First-principles data

Crystal	Space group	System	measured	Method	Remark	Result
ZrMo2ReS8	Pmm2, orthorhombic	-	-	BEEF-vdW	-	electronic density of states near the Fermi level (within about 0.4 eV) 0.443 states/eV per atom
In4BiSb3O8	R-3m, rhombohedral	-	-	PBEsol	-	bulk modulus K 127 GPa
PbCdSTe(11-20)	R3m, rhombohedral	6.3 Å film	-	AM05	-	conduction band minimum below the vacuum level 3.01 eV
orthorhombic Ba2SiO4	Pnma, orthorhombic	indium-for-silicon substitution, 1 in 4	-	vdW-DF-cx	-	total spin magnetic moment of the cell 0.995 μ_B; maximum site-projected spin moment 0.383 μ_B
CsRbHg3Sn2S8	P1, triclinic	-	-	MACE-MPA-0 (machine-learned potential)	doubtful: it relaxed to a cell whose proportions differ from the given one's by over 8%	isotropic shear modulus μ (Hill approximation) 3.92 GPa; VRH-averaged elastic modulus E 10.17 GPa; highest Gamma-point phonon wavenumber of the calculated cell 339.7 cm-1; VRH Poisson's ratio 0.297; longitudinal wave velocity of the polycrystalline aggregate 1.761 km/s; v_t (polycrystal) 0.946 km/s
1T-PtTe2	-	germanium-for-tellurium substitution, 1 in 18	-	HISS	-	electronic density of states near the Fermi level (within about 0.4 eV) 0.190 states/eV per atom
La2IrGe3	Fmmm, orthorhombic	palladium-for-iridium substitution, 1 in 4	-	vdW-DF-cx	doubtful: it includes the strain energy of another functional's geometry	substitution energy E_sub -0.50 eV
CsNa2Ag3P2	C2/m, monoclinic	-	-	PET-OMat-S (machine-learned potential)	-	volume 25.6 Å^3/atom
SnZrPtSTe4Se	Cm	-	-	r²SCAN	doubtful: the gap is so narrow that the bands may be inverted	hole effective mass (harmonic mean over directions) 0.249 mₑ
K2SnHfSe4	P2/m, monoclinic	antimony-for-tin substitution, 1 in 4	-	r²SCAN	-	lattice parameter a 7.320 Å; lattice parameter b 4.059 Å; lattice parameter c 7.854 Å; mean distance between the dopant and its 6 nearest neighbours 2.868 Å; volume change per atom -0.831 %
VW2CN2	P-6m2	Mo substituting for W, 1 in 8	-	TASK	-	electronic density of states near the Fermi level (within about 0.4 eV) 0.342 states/eV per atom
Zr2VN2	C2/m	-	-	BEEF-vdW	-	electronic density of states near the Fermi level (within about 0.2 eV) 0.426 states/eV per atom
MgCuP(10-10)	P-62m, hexagonal	5.4 Å film	-	HSE06	doubtful: it includes the strain energy of another functional's geometry	surface energy 1.18 J m⁻²
B20 PtAl	-	-	band gap 0 eV (cubic chiral B20 (FeSi type), metallic, no gap)	HSEsol	-	calculated band gap E_g 0.00 eV
SmRu2Ge2	I4/mmm, tetragonal	-	-	PBEsol	-	formation energy -0.59 eV atom⁻¹
SnGe5	P3m1, trigonal	neutral tin antisite on the germanium site (site 5 of 10), 48-atom cell, Sn-rich	-	r²SCAN	-	ΔE_f 0.21 eV
SrScPd2Al	I-4m2	(100) surface, 4.3 Å film	-	PBEsol	-	surface energy 1.09 J m⁻²
Ba3AuAg3	-	slab model of the (100) surface, about 11 Å thick (on the ordered crystal's own axes)	-	optPBE-vdW	-	WF 2.69 eV
PtAg3	I4/mmm, tetragonal	copper-for-silver substitution (site 1 of 2), 1 in 24	-	PBEsol	-	substitution energy E_sub 0.17 eV
pyrite-type MgO2	-	-	MgO2 (Pa-3): optical gap 4.41 eV (nanostructure, UV-Vis absorption)	HSE06	-	calculated largest eigenvalue gap in the neighborhood of the Fermi level 6.352 eV; calculated E_LUMO − E_HOMO 6.352 eV
Rh3Al4	R-3m	(0001) surface, 13.4 Å film	-	SCAN+rVV10	-	electronic density of states near the Fermi level (within about 0.2 eV) 0.460 states/eV per atom
Ru11Rh3	P3m1, trigonal	copper-for-rhodium substitution (site 2 of 3), 16.7% Cu	-	r2SCAN+SOC	doubtful: the differences between the cells may be largely numerical noise or rounding	electronic density of states near the Fermi level (within about 0.4 eV) 0.905 states/eV per atom
MnCo	Pmma, orthorhombic	-	-	CHGNet 0.3.0 (machine-learned potential)	-	volume 10.7 Å^3/atom
MgPbF6(11-20)	R-3, rhombohedral	5.3 Å film	-	HSE06	-	IP 10.65 eV